Calculations on cubic ThMgAu$_{2}$ (Fm$\bar{3}$m) with DFT (r2SCAN) yield a mean atomic volume of 22 Å³/atom.

Calculations on orthorhombic SrNdCuS$_{3}$ (Pnma) with DFT (r2SCAN) yield a mean atomic volume of 22 Å³/atom.

Calculations on wurtz-stannite copper zinc silicon sulfide with HSE06+D3 yield a mean atomic volume of 18 Å³/atom. When it is measured, the volume is 18.26 Å³/atom (296 K, diffraction).

With DFT (r2SCAN), we obtain for orthorhombic Nb$_{3}$Mo$_{2}$O$_{12}$ (Pbcn) a mean atomic volume of 18 Å³/atom.

With r²SCAN+rVV10, we obtain for monoclinic gallium(III) telluride (Cc) a mean atomic volume of 31 Å³/atom.

Calculations on rhombohedral tin thiohypodiphosphate (R$\bar{3}$) with r²SCAN+rVV10 yield a mean atomic volume of 24 Å³/atom. Measurements on Sn2P2S6 (P21/c) find a volume of 22.66 Å³/atom (diffraction).

With DFT (r2SCAN), we obtain for orthorhombic GaSe$_{2}$ (Fdd2) a mean atomic volume of 25 Å³/atom.

Calculations on Ca4Ta2O9 (P-3c1) with DFT (r2SCAN) yield a mean atomic volume of 13 Å³/atom.

Calculations on trigonal Hf$_{6}$ON$_{2}$ (P$\bar{3}$1m) with r²SCAN+rVV10 yield a mean atomic volume of 15 Å³/atom.

With DFT (r2SCAN), we obtain for Cu3FeS4 (I-42m) a mean atomic volume of 18 Å³/atom.

With DFT (r2SCAN), we obtain for orthorhombic LaNi$_{2}$Rh$_{3}$ (Cmmm) a mean atomic volume of 16 Å³/atom.

With DFT (r2SCAN), we obtain for perovskite copper selenite (Pnma) a mean atomic volume of 12 Å³/atom. As measured, CuSeO3 (P-1) has a volume of 13.20 Å³/atom (diffraction).